Calculated properties

Q: What does DFT-PBEsol give for Ce2Co2SiGeH2 [P4mm]?
A: The calculated band gap Eg is 0.00 eV.

Q: What does DFT (LDA) give for AsOF [Cc] (external pressure of 8 GPa)?
A: The calculated band gap Eg is 3.83 eV.

Q: What does hybrid DFT (HSE06) give for Sm4SbSe3 [I4/mmm]?
A: The calculated band gap Eg is 0.00 eV.

Q: What does hybrid DFT (HSE06) give for Ti5Se4 [I4/m] (external pressure of 5 GPa)?
A: The calculated band gap Eg is 0.00 eV.

Task: estimate the SCAN result for Sc2BiS [R-3m].
Answer: calculated band gap Eg 0.00 eV

Task: estimate the r²SCAN+D3(BJ) result for NbPtS2Se2 [Pm] (external pressure of 2 GPa).
Answer: calculated band gap Eg 0.00 eV

Q: What does hybrid DFT (HSE06) give for TiZrVTe6 [Cm] (+1.6% (001) biaxial strain, out-of-plane dimension fixed)?
A: The calculated band gap Eg is 0.00 eV.

Q: What does DFT (r2SCAN) give for Ba2CoPO6 [Fm-3m] (ferromagnetic (111) planes stacked antiferromagnetically)?
A: The calculated band gap Eg is 0.00 eV.

Q: What does hybrid DFT (HSE06) give for Na2VS2F [C2/m] (remark: doubtful)?
A: The calculated band gap Eg is 1.74 eV.

Q: What does DFT (r2SCAN) give for In4AlN5 [Cm] (biaxial ε∥ = -0.5%, (001) plane)?
A: The calculated band gap Eg is 0.47 eV.

Task: estimate the N12 result for TaTi3V6W2 [R-3m] (R-3m ordering, 50% unlike pairs).
Answer: calculated band gap Eg 0.00 eV

Q: What does DD-r²SCANH give for Ca2BiNbO6 [C2/m]?
A: The calculated band gap Eg is 3.32 eV.

Task: estimate the HISS result for Nb2CrMn3Ru6 [C2/m].
Answer: calculated band gap Eg 0.00 eV

Task: estimate the hybrid DFT (HSE06) result for In2O3 [C2/m] (external pressure of 2 GPa).
Answer: calculated band gap Eg 2.10 eV
As measured, In2O3 (cubic, Ia-3) at ambient pressure has a band gap of 2.6 eV (indirect, forbidden).

Q: What does r²SCAN+D3(BJ) give for W4Te7S [Pm]?
A: The calculated band gap Eg is 0.00 eV.

Task: estimate the hybrid DFT (HSE06) result for Cs2KMoCl6 [Fm-3m].
Answer: calculated band gap Eg 3.66 eV

Task: estimate the DFT (LDA) result for Rb2AgCl [Cmcm] (lattice parameters set to Cs2AgCl values).
Answer: calculated band gap Eg 0.00 eV

Q: What does revTPSS give for Cd4MgHgBe2Te8 [Imm2] ([001], [010] shear strain component = +3.6%)?
A: The calculated band gap Eg is 1.04 eV.

Q: What does optB88-vdW give for α-MoB2 [P6/mmm]?
A: The calculated band gap Eg is 0.00 eV.
Experimentally, it has a band gap of 0 eV (hexagonal, metallic, no gap).

Q: What does HISS+SOC give for Ba3Ag2Sb4 [C2/m] ([001], [010] shear strain component = +3%)?
A: The calculated band gap Eg is 0.00 eV.

Q: What does TASK give for Sn2STe [Amm2]?
A: The calculated band gap Eg is 0.49 eV.

Task: estimate the hybrid DFT (HSE06) result for Sr2Ag2SeTeF2 [Cmm2].
Answer: calculated band gap Eg 2.02 eV

Task: estimate the HSE06@PBE result for Hf3ZrO8 [I-42m] (biaxial ε∥ = +2%, (001) plane).
Answer: calculated band gap Eg 6.04 eV

Q: What does DFT-PBEsol give for Ni3Ag [I4/mmm]?
A: The calculated band gap Eg is 0.00 eV.

Q: What does revM06 give for SrNbNO2 [Ima2] (external pressure of 15 GPa)?
A: The calculated band gap Eg is 4.05 eV.
As measured, SrNbNO2 (alloy, I4/mcm) at ambient pressure has a band gap of 1.9 eV (optical absorption edge).

Q: What does hybrid DFT (HSE06) give for GdCuSTe [R-3m] (+1% uniaxial strain along [0001], other dimensions held)?
A: The calculated band gap Eg is 1.73 eV.

Task: estimate the r²SCAN+D3(BJ) result for In3B3N4P2 [Amm2] (external pressure of 15 GPa).
Answer: calculated band gap Eg 0.00 eV

Task: estimate the hybrid DFT (HSE06) result for Ga2BN3 [Imm2] (external pressure of 5 GPa).
Answer: calculated band gap Eg 4.25 eV

Task: estimate the DFT-PBEsol result for Al2Se3S2 [Cm] (lattice parameters set to Ga2Se3S2 values).
Answer: calculated band gap Eg 1.81 eV

Task: estimate the hybrid DFT (HSE06) result for K2PdHg2Cl8 [C2/m] (biaxial ε∥ = +1.5%, (100) plane).
Answer: calculated band gap Eg 3.49 eV

Q: What does DFT (LDA) give for CV2 [P-3m1] (uniaxial [0001] strain of +1.2%)?
A: The calculated band gap Eg is 0.00 eV.
As measured, unstrained VC0.5 (alloy, orthorhombic, Pbcn) has a band gap of 0 eV (a metal, no gap).

Q: What does hybrid DFT (HSE06) give for MnCoGe [I4mm] (remark: doubtful: it relaxed to a cell whose proportions differ from the given one's by over 8%)?
A: The calculated band gap Eg is 0.00 eV.